formula  symmetry  measured  theory  result
palmierite-type strontium orthovanadate  -  -  r²SCAN  enthalpy of formation -3.12 eV/atom
delafossite CuAlO2  R-3m  volume = 10.04 Å³/atom (diffraction)  r²SCAN+U  V/N 9.9 A^3/atom
Ag2Ga2Te3S  No. 5  -  r²SCAN+rVV10  volumetric mass density 5.79 g/cc; formation energy with respect to competing phases 20 meV per atom; crystal binding energy relative to isolated atoms 3.24 eV/atom
triclinic neodymium orthoborate  -  -  r²SCAN  volumetric mass density 5.52 g/cc; formation energy with respect to competing phases 6 meV per atom